First-principles data

Sc4HfCd (P4/mmm) | PET-OMat-S (machine-learned potential) | volume 23 Å³/atom
rhombohedral K$_{3}$TaSeTe$_{3}$ (No. 160) | LDA | volume 34 Å³/atom
triclinic TlPS$_{2}$TeSe (No. 1) | PBEsol | volume 28 Å³/atom
tetragonal intermetallic Nb$_{2}$MoZn (No. 123), -0.75% uniaxial strain along [110] | PET-OMat-S (machine-learned potential) | volume 17 Å³/atom
triclinic Cs$_{3}$KLi$_{4}$O$_{4}$ (cesium potassium lithium oxide) (No. 1) | r²SCAN | volume 25 Å³/atom
6H-SiC, +1% biaxial strain in the (10-10) plane | PET-MAD-S 1.6 (machine-learned potential) | volume 11 Å³/atom; vs experiment: unstrained SiC (6-layer polytype, P63mc): volume 10.36 Å³/atom (diffraction)
rhombohedral KNbO$_{3}$ (No. 160), +1% biaxial strain in the (11-20) plane | PET-OMat-S (machine-learned potential) | volume 14 Å³/atom; vs experiment: unstrained KNbO3 (P4mm): volume 12.98 Å³/atom (diffraction)
rhombohedral HfNbP$_{2}$ (hafnium niobium phosphide) (No. 160) | optPBE-vdW | volume 17 Å³/atom